| formula | space group | system | functional | remark | highest zone-center phonon frequency [cm⁻¹] | experimental value |
|---|---|---|---|---|---|---|
| Zn3SnSe4 | I-42m | - | DFT-PBEsol | without LO-TO splitting | 217 | - |
| CuMgBi | C2/m | - | DFT-r2SCAN | without LO-TO splitting | 251 | - |
| Zr2N | I41/amd | - | SevenNet-0 (machine-learned potential) | without LO-TO splitting | 421 | - |
| WCo4Al3 | I4/mmm | on the lattice of WRu4Al3 | DFT-r2SCAN | without LO-TO splitting | 309 | - |
| ordered Ba0.25Sr0.75ClBr | I4mm | - | DFT-r2SCAN | without LO-TO splitting | 184 | - |
| Hg3Zn3Se5Te | P3m1 | - | DFT-r2SCAN | without LO-TO splitting | 227 | - |
| TaCr2 | Fd-3m | ε_biax = +2.25% in the (111) plane, all other strains zero | PET-OMat-S (machine-learned potential) | without LO-TO splitting | 365 | - |
| NiAg5 | Cmmm | +1.5% isotropic strain within the (001) plane | DFT-r2SCAN | without LO-TO splitting | 182 | - |
| FeAuNi | I4mm | - | DFT-r2SCAN | without LO-TO splitting | 243 | - |
| PbSnTeSe | P21/m | under +2.4% shear between [100] and [010] | DFT-PBEsol | without LO-TO splitting | 124 | - |
| Y2PdAg | P4/mmm | - | DFT-r2SCAN | without LO-TO splitting | 173 | - |
| YCrF6 | R-3 | - | PET-OMat-S (machine-learned potential) | without LO-TO splitting | 608 | - |
| W2MoC3 | Cm | - | PET-OMat-S (machine-learned potential) | without LO-TO splitting | 675 | - |
| SrHg3Ga | I4mm | uniaxially strained by -0.75% along [100] | DFT-PBEsol | without LO-TO splitting | 182 | - |
| ilmenite-type LiNbO3 | R-3 | - | PET-OMat-S (machine-learned potential) | without LO-TO splitting | 751 | highest zone-centre phonon = 738 cm⁻¹ (powder, Raman scattering) |
| Fe6SbSi | P4/mmm | - | DFT-PBEsol | without LO-TO splitting | 337 | - |